[HISS+SOC] La2ZnPtO6 in #148, (11-20) surface plane, 5.7 Å film: IP = 7.00 eV
[PBEsol+DMFT] TiMnCu4Ga2 in #123, Hf(Ti), 1 in 4: long-time d-shell moment in the paramagnet (maximum over sites) = 3.523 Bohr magnetons, largest instantaneous d-shell magnetic moment = 3.659 Bohr magnetons
[r²SCAN] Ge6Si5C in Pmm2, Al substituting for Si (site 2 of 5), 1 in 20: substitutional energy = -0.42 eV
[HSE06] SrMgZn in #129: calculated VBM–CBM gap = 0.00 eV
[r²SCAN] Co3Ni3In2 in #69 (remark: doubtful: it includes the strain energy of another functional's geometry): formation energy from the elements = 0.11 eV/atom
[LDA] ZrNb4Mn5 in #123, (110) surface plane, 4.3 Å film: work function = 3.97 eV
[PBEsol] ordered Si0.5Ge0.5 in #2, neutral V(Ge) (next to 2 Ge and 2 Si), 32-atom cell, Si-rich: energy of formation = 3.04 eV
[r²SCAN] MnFe2Co, (11-20) film, about 7 Å thick, with Pd for the outermost Mn: electronic density of states near the Fermi level (within about 0.2 eV) = 0.872 states/eV per atom, spin polarization near the Fermi level = -58.17 %, maximum spin magnetic moment on a single atom = 3.134 Bohr magnetons
[PET-OMat-S (machine-learned potential)] Nb4Mn6SiGe in P-3m1: modulus of rigidity (Hill average) = 79.26 GPa, VRH Young's modulus = 203.7 GPa, highest Γ-point phonon frequency of the simulation cell = 408.7 cm^-1, energy relative to the composition-weighted average of Nb2Mn3Ge and Nb2Mn3Si in their P63/mmc forms = 0.514 meV per atom, VRH Poisson's ratio = 0.285, speed of sound (longitudinal, polycrystalline) = 5.686 km/s
[N12] Hf2ZrN in #65, (100) surface plane, 9.6 Å film: calculated VBM–CBM gap = 0.00 eV
[PBEsol] WInO4 in #14, (001) surface plane, 10.6 Å film: IP = 6.22 eV
[PET-MAD-S 1.6 (machine-learned potential)] Ti5TaIn4 in #123, neutral C(i), 40-atom cell, from the pure elements: energy of formation = -1.30 eV
[r²SCAN] Cs3Bi3S3TeSe2 in Cm: K0 = 33 GPa
[DD-r²SCANH] Na4MgSi2Se6 in C2, neutral Se-on-Na antisite (site 1 of 4), 26-atom cell (remark: doubtful): calculated largest gap near EF = 1.516 eV; vs expt.: undoped Na4MgSi2Se6 (C2): band gap 2.85 eV (UV-vis-NIR diffuse reflectance)
[HSEsol] MgTeMoO6, sheet: conduction band minimum below the vacuum level = 4.55 eV
[HSEsol] ordered Rb0.5Li0.5Cl in #63: calculated VBM–CBM gap = 6.37 eV